At the GGA-PBEsol level, an atomically thin sheet of MoReWS$_{6}$ shows a work function φ of 4.03 eV.

According to r²SCAN+rVV10, the (001) surface of galena (PbS) [Fm-3m] (18.1 Å film) has an electron affinity χ of 3.20 eV. As measured, PbS (Fm-3m) has an electron affinity of 4.6 eV (300 K).

According to GGA-PBE, a neutral Cu interstitial in Bi2O2Se [I4/mmm] (25-atom cell, from the pure elements) has a formation enthalpy of 1.55 eV.

According to MS2, a sheet of TiSSe [P3m1] (3 layers) has a D(E) averaged from about 0.2 eV below to about 0.2 eV above E$_{F}$ of 0.181 states/eV per atom.

At the r²SCAN level, NbWMo [P3m1] shows a calculated electronic band gap of 0.00 eV.

At the SevenNet-l3i5 (machine-learned potential) level, TaZr [Cmmm] shows an enthalpy of formation of 0.20 eV/atom.

At the GGA-PBEsol level, the GaSc$_{2}$N$_{3}$ (10$\bar{1}$0) surface [P$\bar{3}$m1] (slab thickness = 10.8 Å) shows an average nearest-neighbor distance ⟨d$_{NN}$⟩ of 2.047 Å, a z$_{max}$ − z$_{min}$ of the slab's atomic positions of 9.715 Å and a closest atom–atom distance of 1.897 Å.

According to HSE06, the lead fluoride (111) surface [Fm$\bar{3}$m] (slab thickness = 3.5 Å) has a calculated minimum direct energy gap of 5.715 eV. As measured, bulk PbF2 (Fm-3m) has a band gap of 5.84 eV (298 K, reflectance).

At the PBE+D3(BJ) level, a neutral Nb-on-Mo antisite in NbMoSe4 [Cm] (36-atom cell, from the pure elements) shows a formation enthalpy of -0.59 eV.

According to r²SCAN, the barium cuprate (001) surface [Cmcm] (slab thickness = 8.0 Å) has an average nearest-neighbor distance ⟨d$_{NN}$⟩ of 2.056 Å, a z$_{max}$ − z$_{min}$ of the slab's atomic positions of 6.113 Å and a closest atom–atom distance of 1.852 Å.

At the PBE+D3(BJ) level, a sheet of InGaSe2 [Cm] (2 layers) shows an electron affinity χ of 4.35 eV.

According to GGA-PBE, SrPbZrTiO6 [Pm] has a calculated electronic band gap of 2.71 eV.

According to GGA-PBE, substitutional aluminum on the germanium site in vacancy-ordered double perovskite cesium hexachlorogermanate (1 in every 4 substituted) has a unit-cell parameter a of 10.57 Å, an average bond length at the dopant site (6 nearest neighbors) of 2.337 Å and a relative change in mean atomic volume of -0.214 %.

According to SevenNet-l3i5 (machine-learned potential), the SnCuO$_{2}$ (100) surface [P4/nmm] (slab thickness = 3.8 Å) has a surface energy per unit area of 0.42 J m⁻².

According to HSE06@PBE, the ferroelectric orthorhombic zirconia (010) surface (slab thickness = 15.2 Å) has a calculated electronic band gap of 5.22 eV. In experiments on bulk ZrO2 (phase not stated), the band gap is 5.8 eV (indirect).

According to PET-MAD-S 1.6 (machine-learned potential), Pb4S2SeTe [Cm] has an incompressibility of 47 GPa.

According to PET-OMat-S (machine-learned potential), the Mo$_{3}$W$_{2}$ (100) surface [C2/m] (slab thickness = 19.2 Å) has a surface energy per unit area of 2.97 J m⁻².

According to r²SCAN, the B$_{3}$N$_{2}$P (11$\bar{2}$0) surface [P3m1] (slab thickness = 8.3 Å) (remark: doubtful: it includes the strain energy of another functional's geometry) has a surface energy per unit area of 0.34 J m⁻².

At the GGA-PBE level, BiRuY [F$\bar{4}$3m] shows a unit-cell parameter a of 6.658 Å, a calculated density of 8.978 g/cm³, an average nearest-neighbor distance ⟨d$_{NN}$⟩ of 2.883 Å and a closest atom–atom distance of 2.883 Å.

According to PW91, the (11-20) surface of SnSi2 [P3m1] (6.2 Å film, hydrogen-capped) (remark: doubtful: it includes the strain energy of another functional's geometry) has a surface energy referenced to the bulk and molecular H$_{2}$ of 0.133 J m⁻².

At the PET-OMAD-S (machine-learned potential) level, the Au$_{2}$Ag (010) surface [Immm] (slab thickness = 10.2 Å) shows a surface energy per unit area of 1.18 J m⁻².

At the WC level, SnInAuPd$_{2}$ [P3m1] shows a D(E) averaged from about 0.4 eV below to about 0.4 eV above E$_{F}$ of 0.411 states/eV per atom.

At the LDA (VWN) level, a sheet of ZrSeTe [P3m1] (2 layers) shows a D(E) averaged from about 0.2 eV below to about 0.2 eV above E$_{F}$ of 0.264 states/eV per atom.

At the GGA-PBE level, IrSrO$_{3}$ [Cmcm] shows a net magnetic moment μ of 0.10 Bohr magnetons per atom.